Computed values

HSE06 hybrid DFT gives orthorhombic CsNb3O8 (Cmcm, #63) an average volume per atom of 16.4 Å^3/atom.
r2SCAN+rVV10 predicts that orthorhombic Ir4TeSe5 (P2_12_12, #18) has an average volume per atom of 18.9 Å^3/atom.
r2SCAN meta-GGA predicts that Ag2BeSiSe4 (Pmn21) has an average volume per atom of 22.4 Å^3/atom.
phonons alone in PBEsol, at 300 K gives rock-salt ScBi (Fm-3m) an electron mean free path at 300 K of 23.7 nm.
HSE06+D3 predicts that rhombohedral Zn4GaSbTe4 (R3m, #160) has an average volume per atom of 27.6 Å^3/atom.
HSE06 hybrid DFT predicts that chalcopyrite BeSnP2 has an enthalpy of formation of -0.29 eV per atom.
r2SCAN+rVV10 gives orthorhombic GaAs (Pnnm, #58) an average volume per atom of 23.4 Å^3/atom. In the lab, GaAs (F-43m) shows a volume of 22.59 Å³/atom (diffraction).
r2SCAN+rVV10 gives tetragonal Sr2BiF2(102) (I4/mmm, #139) a WF of 3.02 eV.